Task: estimate the r2SCAN result for alpha-thallium (under 4.5 GPa).
Answer: calculated energy gap 0.00 eV
Measurements on Tl (P63/mmc) at ambient pressure find a band gap of 0 eV (a metal, no gap).

Q: What does PBE0 give for InO₆TlV₂ (R-3, No. 148) (ordered, space group R-3, 100% unlike pairs)?
A: The calculated energy gap is 3.31 eV.

Q: What does PBE give for GeO₁₆TiZr₆ (C2, No. 5) ((001) plane strained biaxially by -3.6%)?
A: The calculated energy gap is 3.51 eV.

Task: estimate the HSE06 result for α-sodium disulfide.
Answer: calculated energy gap 1.97 eV

Q: What does PW91 give for fluorite-type nickel disilicide ((111) plane strained biaxially by -1%)?
A: The calculated energy gap is 0.00 eV.

Task: estimate the PBEsol result for Sc3Zn2CdGa3O12 (Cm) (-3% uniaxial strain along [010], other dimensions held).
Answer: calculated energy gap 2.18 eV

Q: What does PBEsol give for Fe₂Ni₃Ru₃ (Pmmm, No. 47) (uniaxial strain ∥ [010]: +2.4%)?
A: The calculated energy gap is 0.00 eV.

Q: What does HSE06 give for As₃Cd₂I (C2/c, No. 15)?
A: The calculated energy gap is 1.46 eV.

Task: estimate the HSE06@PBE result for magnesite (magnesium carbonate) (R-3c, No. 167) (biaxially strained by +3% in the (0001) plane, cell otherwise fixed).
Answer: calculated energy gap 7.05 eV

Task: estimate the PBEsol result for AsIn₂Sb (P-4m2, No. 115) ((001) plane strained biaxially by +1%).
Answer: calculated energy gap 0.00 eV
Experimentally, InAs0.50Sb0.50 (alloy, zinc blende, F-43m) has a band gap of 0.11 eV (film, 5 K, magneto-infrared transmission).

Task: estimate the PBE+D3(BJ) result for Mo₂S₃Se (P-6m2, No. 187).
Answer: calculated energy gap 0.77 eV
Measurements on Mo2S3Se (alloy, P63/mmc) find an optical gap of 1.79 eV (1 layer, photoluminescence).

Task: estimate the HSEsol result for Cr₃Hf₃N₈Nb₂ (Pm, No. 6) ((100) plane strained biaxially by +3%).
Answer: calculated energy gap 0.00 eV

Q: What does LAK give for hafnium titanate (HfTiO₄) (Pc, No. 7)?
A: The calculated energy gap is 3.80 eV.
When HfTiO4 (orthorhombic, Pbcn) is measured, the optical gap is 3.42 eV (film, annealed, indirect allowed transition, XPS Hf:Ti 0.38:0.62, optical absorption).

Q: What does PBE0@PBE give for Au₂BrCl (I4₁md, No. 109) ((001) plane strained biaxially by -3.6%)?
A: The calculated energy gap is 3.50 eV.

Task: estimate the HSE06@PBE result for SSeSn (Cm, No. 8).
Answer: calculated energy gap 1.33 eV
In the lab, SSeSn (alloy, P-3m1) shows a band gap of 1.59 eV (nanostructure, diffuse reflectance).

Task: estimate the HSE06@PBE result for Cl₈HfZr (P2, No. 3) ((100) plane strained biaxially by +1%).
Answer: calculated energy gap 5.22 eV